Task: estimate the r2SCAN result for orthorhombic TaMoPt2 (space group #47).
Answer: ΔHf -0.51 eV per atom

Q: What does r2SCAN give for cubic MgY2Ag (space group #225)?
A: The ΔHf is -0.18 eV per atom.

Task: estimate the LDA result for tetragonal TiCoAl5 (space group #123).
Answer: ΔHf -0.47 eV per atom

Task: estimate the TM result for orthorhombic NiSi2 (nickel disilicide) (space group #64).
Answer: ΔHf -0.44 eV per atom
As measured, NiSi2 (Fm-3m) has a formation enthalpy of -87.7 kJ/mol (thermochemical value of Oelsen and Samson-Himmelstjerna).

Task: estimate the r2SCAN result for Zr2MoAu (space group Fm-3m).
Answer: ΔHf -0.27 eV per atom

Task: estimate the optPBE-vdW result for hexagonal LaAuAs (space group #194).
Answer: ΔHf -0.97 eV per atom

Task: estimate the r2SCAN+SOC result for tetragonal BaMgAu2Zn (space group #119).
Answer: ΔHf -0.61 eV per atom

Q: What does MACE-MPA-0 (machine-learned potential) give for hexagonal ScGa2 (space group #191)?
A: The ΔHf is -0.56 eV per atom.

Task: estimate the MS0 result for cubic Sr2LuPO6 (space group #225).
Answer: ΔHf -3.01 eV per atom

Task: estimate the PBEsol result for tetragonal BaMn2BiAs (space group #107) (remark: not the ground state).
Answer: ΔHf -0.29 eV per atom

Q: What does SCAN+rVV10 give for hexagonal Ca3Al4Zn2 (space group #189)?
A: The ΔHf is -0.29 eV per atom.

Task: estimate the optB88-vdW result for Hf6Al3CN2 (space group C2/m) (remark: doubtful: it includes the strain energy of another functional's geometry).
Answer: ΔHf -1.11 eV per atom